First-principles data

GGA-PBE run on LaNdH6 [R-3m] finished: formation energy = -0.6 eV/atom
GGA-PBEsol run on rhombohedral ordered Sc0.5Al0.5N [R-3m, no. 166] finished: elastic constant C33 = 510.7 GPa, elastic constant C44 = 143.9 GPa, Poisson's ratio (Hill average) = 0.220, longitudinal speed of sound in a polycrystal = 10.25 km/s, transverse speed of sound in a polycrystal = 6.137 km/s, elastic Debye temperature = 946.0 K
GGA-PBE run on SnCuO2, two-dimensional (2D) nanosheet (remark: doubtful) finished: density of states within about 0.2 eV of the Fermi level = 0.255 states/eV per atom
vdW-DF run on PdCo2Ni [P21/m] finished: calculated band gap = 0.0 eV
HSE run on NiIn2O4 [I4/mmm] finished: net magnetic moment = 0.3 μB/atom
GGA-PBEsol run on Pd3Sn [Pmmn] finished: density of states within about 0.2 eV of the Fermi level = 0.370 states/eV per atom
SevenNet-l3i5 (machine-learned potential) run on SiGe [R-3m], -1% biaxial strain in the (0001) plane finished: volume = 22 Å³/atom
PET-OMat-S (machine-learned potential) run on C54 TiGe2 [Fddd] finished: volume = 16 Å³/atom; vs experiment: volume = 15.97 Å³/atom (diffraction)
HSE06@PBE run on trigonal Hf2ZrSe6 [P-3m1, no. 164], biaxial ε_∥ = -0.8%, (0001) plane finished: calculated band gap = 0.9 eV
EAM (force field) run on monoclinic PtNiCu2 [C2/m, no. 12], at 4.5 gigapascals (remark: without LO-TO splitting) finished: highest zone-center phonon frequency = 299 cm-1
GGA-PBE run on tetragonal ordered Cd0.5Zn0.5Te [P-4m2, no. 115], biaxial ε_∥ = -2%, (001) plane finished: calculated band gap = 0.7 eV
MACE-MPA-0 (machine-learned potential) run on orthorhombic CoAgSi2 [Pmn21, no. 31] finished: shear modulus (Hill average) = 28.19 GPa, Young's modulus (Hill average) = 77.10 GPa